{"formula": "antifluorite Rb2O", "sg": "Fm-3m", "expt.": "volume = 25.52 Å³/atom (diffraction)", "xc": "rVV10", "cell volume per atom [Å³/atom]": 26.1}
{"formula": "tetragonal CeCoIn₅", "sg": "P4/mmm", "expt.": "volume = 22.80 Å³/atom (diffraction)", "xc": "DFT (PBE)", "cell volume per atom [Å³/atom]": 23.3}
{"formula": "zinc-blende BeSe", "sg": "F-43m", "xc": "MS2", "cell volume per atom [Å³/atom]": 17.0}
{"formula": "AgInTe2", "sg": "I-42d", "expt.": "volume = 33.02 Å³/atom (diffraction)", "xc": "rVV10", "cell volume per atom [Å³/atom]": 35.4}
{"formula": "monoclinic GaTe", "sg": "C2/m", "expt.": "volume = 29.94 Å³/atom (diffraction)", "xc": "SCAN", "cell volume per atom [Å³/atom]": 31.5}
{"formula": "chalcopyrite silver aluminium selenide", "expt.": "volume = 23.83 Å³/atom (diffraction)", "xc": "HSE06+D3", "cell volume per atom [Å³/atom]": 23.7}
{"formula": "SbAs", "sg": "R3m", "expt.": "SbAs (R-3m): volume = 25.35 Å³/atom (diffraction)", "xc": "vdW-DF-cx", "cell volume per atom [Å³/atom]": 25.4}
{"formula": "Ti4Ni2O", "sg": "Fd-3m", "expt.": "volume = 12.98 Å³/atom (diffraction)", "xc": "RPBE", "cell volume per atom [Å³/atom]": 13.3}
{"formula": "aragonite-type lead carbonate", "expt.": "volume = 13.54 Å³/atom (diffraction)", "xc": "MS2", "cell volume per atom [Å³/atom]": 13.4}
{"formula": "monoclinic Hg₃Se₄Tl₂", "sg": "C2/c", "expt.": "volume = 27.26 Å³/atom (293 K, diffraction)", "xc": "revTPSS", "cell volume per atom [Å³/atom]": 27.7}
{"formula": "Y5Pb3", "sg": "P63/mcm", "xc": "PBE+D3", "cell volume per atom [Å³/atom]": 28.6}
{"formula": "orthorhombic cesium chromate (Cs₂CrO₄)", "sg": "Pnma", "expt.": "volume = 20.71 Å³/atom (diffraction)", "xc": "optB88-vdW", "cell volume per atom [Å³/atom]": 21.0}